With DFT-PBEsol, we obtain for Ti$_2$C (P4$_2$/mnm) (on the lattice of Zr2C) a density of states within about 0.2 eV of the Fermi level of 0.897 states/eV per atom, a Drude plasma energy (mean over directions) of 3.202 eV, a Drude plasma energy (in the basal plane) of 2.963 eV, a Drude plasma energy (along c) of 3.633 eV, a resistivity times mean free path, ρλ (mean over directions) of 12.96 10⁻¹⁶ Ω m² and a resistivity times mean free path, ρλ (in the basal plane) of 15.08 10⁻¹⁶ Ω m².

With DFT-HSE06, we obtain for Ni$_2$LaB$_2$C (I4/mmm) (remark: without LO-TO splitting) a highest zone-center phonon frequency of 1291 cm-1.

With HSE06+D3, we obtain for Ir$_4$SeS$_3$F$_4$ (R3m) a highest zone-centre vibration of the computed cell of 460.2 cm⁻¹ and an energy of mixing from IrSF and IrSeF in the R3m structure of -0.044 meV/atom.

With DFT (LDA), we obtain for SnHgS2 (R-3m) (remark: doubtful: it relaxed to a cell whose proportions differ from the given one's by over 8%) a shear modulus (Hill average) of 15.26 GPa, a Young's modulus (Hill average) of 40.14 GPa, an elastic constant C11 of 96.48 GPa, an elastic constant C12 of 33.24 GPa, an elastic constant C13 of 21.67 GPa and an elastic constant C33 of 32.73 GPa.

Calculations on SbN (C2/m) with optB88-vdW (remark: doubtful: it relaxed to a cell whose proportions differ from the given one's by over 8%) yield a volume of 29.3 Å³/atom.

With SevenNet-0 (machine-learned potential), we obtain for Al$_2$PdCuSc$_2$ (C2/m) a shear modulus (Hill average) of 30.22 GPa, a Young's modulus (Hill average) of 82.71 GPa, a Poisson's ratio (Hill average) of 0.368, a longitudinal speed of sound in a polycrystal of 5.313 km/s, a transverse speed of sound in a polycrystal of 2.425 km/s and an elastic Debye temperature of 317.1 K.

Calculations on Ga$_2$AgPt$_2$ (P$\bar{3}$m1) with HISS yield a computed band gap of 0.00 eV.

Calculations on CdZn3S2Se2 (P3m1) with AM05+U yield a hole mass (harmonic mean over directions) of 0.344 m_e.

With DFT (LDA), we obtain for YFeB2O6 (R-3) (remark: not the ground state; doubtful: it includes the strain energy of another functional's geometry) a formation energy of -2.71 eV/atom.

With LDA (VWN), we obtain for SnIr$_7$ (Fm$\bar{3}$m) a density of states within about 0.2 eV of the Fermi level of 0.819 states/eV per atom.

Calculations on InScPbCa (F$\bar{4}$3m) with optB88-vdW yield a formation energy of -0.37 eV/atom.

With DFT-r2SCAN, we obtain for NbZrN$_2$ (Pmma) a volume of 11.3 Å³/atom.

Calculations on Rb2ThPbSeS3 (Pm) with DFT-r2SCAN yield a static dielectric constant of 18.5.

With PET-OMat-S+D3(BJ) (machine-learned potential), we obtain for SnBe$_2$GeP$_4$ (I$\bar{4}$) a shear modulus (Hill average) of 56.25 GPa, a Young's modulus (Hill average) of 137.5 GPa, an elastic constant C11 of 135.6 GPa, an elastic constant C12 of 55.81 GPa, an elastic constant C13 of 55.90 GPa and an elastic constant C33 of 136.7 GPa.

Calculations on NiPtFe (I4mm) (+0.8% biaxial strain in the (110) plane) with SCAN yield a net magnetic moment of 1.39 μB/atom.

With DFT-HSE06, we obtain for Ge$_2$SO$_3$ (P2$_1$) a formation energy of -1.30 eV/atom.

Calculations on HfTiSSe$_3$ (P3m1) with rVV10 yield a density of states within about 0.2 eV of the Fermi level of 0.171 states/eV per atom.

Calculations on Cd$_4$S$_2$SeTe (Amm2) with DFT-PBEsol yield a volume of 27.7 Å³/atom.

With SCAN, we obtain for AlTe (Fm$\bar{3}$m) a volume of 24.6 Å³/atom.

With PET-OMat-S (machine-learned potential), we obtain for Ca$_4$Si$_2$SeS$_7$ (Pm) a formation energy of -1.48 eV/atom.

Calculations on Ca$_2$SbI (R$\bar{3}$m) with WC yield a mean electron effective mass of 0.41 m_e.

Measurements on NbAs (I41md) find a band gap of 0 eV (a metal, no gap). Calculations on NbAs (P$\bar{6}$m2) with DFT-HSE06 yield a computed band gap of 0.00 eV.

Calculations on HfGeN$_2$O (I4mm) with DFT-PBEsol yield a formation energy of -1.26 eV/atom.

With LDA (VWN), we obtain for α-Ti (P6$_3$/mmc) a density of states within about 0.2 eV of the Fermi level of 1.217 states/eV per atom and a mean Fermi velocity of 2.560 10⁵ m/s.

Calculations on ScCuSi (P63/mmc) (+1.6% biaxial strain in the (0001) plane, other dimensions held) with PET-MAD-S 1.6 (machine-learned potential) yield an energy relative to the unstrained cell of 7.467 meV/atom and a mean in-plane stress, positive in tension of 4.570 GPa.

With r2SCAN+rVV10, we obtain for AlSiTe$_3$ (C2/m) (+1% biaxial strain in the (001) plane) a longest distance from Al to its first shell of neighbours of 2.857 Å and a strain normal to the (001) plane of -0.428 %.

Calculations on Ca$_3$BaTe$_4$ (Cmmm) with DFT-r2SCAN yield a lowest optical phonon at the zone centre (negative if imaginary) of 52.08 cm⁻¹, a mean electronic relative permittivity of 5.796 and a long-wavelength refractive index (mean over directions) of 2.408.

With DFT-PBEsol, we obtain for MoB$_3$ (R$\bar{3}$m) a density of states within about 0.2 eV of the Fermi level of 0.116 states/eV per atom.

With WC, we obtain for PbFeMn$_2$ (P4/mmm) a net magnetic moment of 1.93 μB/atom.

With DFT-HSE06, we obtain for trigonal In2GaAlP4 (P3m1, #156) a lattice constant a of 4.009 Å, a lattice constant c of 13.23 Å, a density of 4.061 g/cm³, a mean distance to the nearest neighbour of 2.430 Å, a shortest distance from Ga to its first shell of neighbours of 2.385 Å and a longest distance from Ga to its first shell of neighbours of 2.433 Å.

In experiments on ZnO (P63mc), the volume is 11.80 Å³/atom (diffraction). With DFT-r2SCAN, we obtain for ZnO (R3m) a volume of 11.9 Å³/atom.

Calculations on Al$_3$Ni$_5$ (Cmmm) (+2% biaxial strain in the (100) plane) with PET-OMat-S (machine-learned potential) yield a lowest optical phonon at the zone centre (negative if imaginary) of 103.6 cm⁻¹.